{"compound": "thortveitite (scandium disilicate)", "space_group": "C2/m, #12", "method": "DFT-HSE06", "calculated widest gap near the Fermi level [eV]": 6.373, "calculated gap between filled and empty levels [eV]": 6.373}
{"compound": "rhombohedral Rb2KCu3As2", "space_group": "R-3m, #166", "system": "neutral Rb-site vacancy, cell size N_atoms = 32", "method": "r2SCAN+SOC", "calculated widest gap near the Fermi level [eV]": 1.225, "calculated gap between filled and empty levels [eV]": 0.000}
{"compound": "PbSnO3", "space_group": "C2/c", "system": "neutral Pb-on-Sn antisite (site 1 of 2), 40-atom cell", "method": "DFT-HSE06", "calculated widest gap near the Fermi level [eV]": 2.438, "calculated gap between filled and empty levels [eV]": 2.438, "experiment": "undoped PbSnO3 (Fd-3m): band gap 2.8 eV (powder, UV-vis diffuse reflectance)"}
{"compound": "monoclinic Mg2Cd3Se2Te3", "space_group": "Cm, #8", "system": "substitutional Bi on the Te site (site 2 of 3), 1 out of 9", "method": "DFT-HSE06", "calculated widest gap near the Fermi level [eV]": 1.076, "calculated gap between filled and empty levels [eV]": 0.000}
{"compound": "monoclinic Rb2TeN2", "space_group": "C2/c, #15", "system": "substitutional C on the N site, 1 out of 12", "method": "DFT-HSE06", "remark": "doubtful: a hybrid seldom loses a moment, so this one has probably kept a false state from its start", "calculated widest gap near the Fermi level [eV]": 2.747, "calculated gap between filled and empty levels [eV]": 0.000, "net spin moment of the cell [μB]": 0.000, "largest spin moment on one atom [μB]": 0.001}
{"compound": "AgAlGeO4", "space_group": "I-4", "system": "Pb substituting for Al, 1 in 5", "method": "DFT-PBEsol", "calculated widest gap near the Fermi level [eV]": 1.295, "calculated gap between filled and empty levels [eV]": 0.000}
{"compound": "Zr3S4Se2", "space_group": "P-3m1", "method": "HSE06+D3(BJ)", "calculated widest gap near the Fermi level [eV]": 1.278, "calculated gap between filled and empty levels [eV]": 1.278}
{"compound": "trigonal YSc2Al3N6", "space_group": "P-3m1, #164", "system": "substitutional C on the N site (next to 6 Al), 1 out of 24", "method": "DFT-HSE06", "calculated widest gap near the Fermi level [eV]": 0.869, "calculated gap between filled and empty levels [eV]": 0.869, "net spin moment of the cell [μB]": 1, "largest spin moment on one atom [μB]": 0.310}
{"compound": "Ge4SeTe3", "space_group": "Pm", "system": "neutral Te vacancy (site 2 of 2), 32-atom cell", "method": "DFT-r2SCAN", "calculated widest gap near the Fermi level [eV]": 0.300, "calculated gap between filled and empty levels [eV]": 0.300}
{"compound": "orthorhombic zinc metagermanate", "space_group": "Pnma, #62", "system": "substitutional Bi on the Ge site, 1 out of 8", "method": "DFT (LDA)", "remark": "doubtful: the moment doesn't fit the electron count, so bands are partly filled on this k-mesh", "calculated widest gap near the Fermi level [eV]": 1.089, "calculated gap between filled and empty levels [eV]": 0.000}
{"compound": "triclinic Ag4Zn2Sn2S2Te5I", "space_group": "P1, #1", "system": "middle pair", "method": "DFT-HSE06", "calculated widest gap near the Fermi level [eV]": 0.365, "calculated gap between filled and empty levels [eV]": 0.365}
{"compound": "cubic LiScPdSn", "space_group": "F-43m, #216", "system": "neutral Sc-site vacancy, cell size N_atoms = 32", "method": "DFT-HSE06", "calculated widest gap near the Fermi level [eV]": 0.298, "calculated gap between filled and empty levels [eV]": 0.000}
{"compound": "triclinic In4Al3P4As3", "space_group": "P1, #1", "method": "revM06", "calculated widest gap near the Fermi level [eV]": 3.201, "calculated gap between filled and empty levels [eV]": 3.201}
{"compound": "rhombohedral NaGdSe2", "space_group": "R-3m, #166", "system": "substitutional S on the Se site, 7.14% S doping", "method": "PBE0-1/3", "remark": "doubtful: the k-points may have missed a band edge, or a crossing of bands", "calculated widest gap near the Fermi level [eV]": 4.499, "calculated gap between filled and empty levels [eV]": 4.499}
{"compound": "orthorhombic lanthanum fluoride sulfide", "space_group": "Pnma, #62", "method": "DFT-HSE06", "calculated widest gap near the Fermi level [eV]": 4.099, "calculated gap between filled and empty levels [eV]": 4.099, "experiment": "LaSF (P4/nmm): band gap 2.8 eV (optical absorption edge)"}
{"compound": "CaWO4", "space_group": "I41/a", "system": "Sn substituting for Ca, 12.5% Sn", "method": "DFT-HSE06", "calculated widest gap near the Fermi level [eV]": 4.171, "calculated gap between filled and empty levels [eV]": 4.171}
{"compound": "monoclinic In3GaAl3P7", "space_group": "Cm, #8", "system": "neutral P-site vacancy (site 7 of 7), cell size N_atoms = 42", "method": "DFT-HSE06", "calculated widest gap near the Fermi level [eV]": 0.477, "calculated gap between filled and empty levels [eV]": 0.000}
{"compound": "trigonal InGa2TeSe2", "space_group": "P3m1, #156", "system": "substitutional S on the Te site (site 2 of 2), 1 out of 8", "method": "r2SCAN+D3(BJ)", "calculated widest gap near the Fermi level [eV]": 0.668, "calculated gap between filled and empty levels [eV]": 0.668}
{"compound": "cubic KNaTa2O6", "space_group": "Fm-3m, #225", "method": "DFT-HSE06", "calculated widest gap near the Fermi level [eV]": 3.653, "calculated gap between filled and empty levels [eV]": 3.653}
{"compound": "tetragonal CsCl2", "space_group": "I4/mmm, #139", "method": "B1WC", "calculated widest gap near the Fermi level [eV]": 4.128, "calculated gap between filled and empty levels [eV]": 4.128}
{"compound": "ZrSe2Br2", "space_group": "C2/m", "method": "HSE06+D3", "calculated widest gap near the Fermi level [eV]": 2.072, "calculated gap between filled and empty levels [eV]": 2.072}
{"compound": "BaSrSe2O8", "space_group": "R-3", "system": "N substituting for O (3-fold site), 1 in 32", "method": "DFT-HSE06", "calculated widest gap near the Fermi level [eV]": 3.038, "calculated gap between filled and empty levels [eV]": 3.038, "net spin moment of the cell [μB]": 1, "largest spin moment on one atom [μB]": 0.639}
{"compound": "orthorhombic RbKAuSb", "space_group": "Amm2, #38", "system": "substitutional Pb on the Au site, 1 out of 8", "method": "DFT-HSE06", "calculated widest gap near the Fermi level [eV]": 0.684, "calculated gap between filled and empty levels [eV]": 0.684, "net spin moment of the cell [μB]": 1, "largest spin moment on one atom [μB]": 0.256}
{"compound": "kesterite copper zinc tin sulfide", "system": "substitutional Bi on the Sn site, 1 out of 5", "method": "r2SCAN+D3(BJ)", "calculated widest gap near the Fermi level [eV]": 0.616, "calculated gap between filled and empty levels [eV]": 0.000}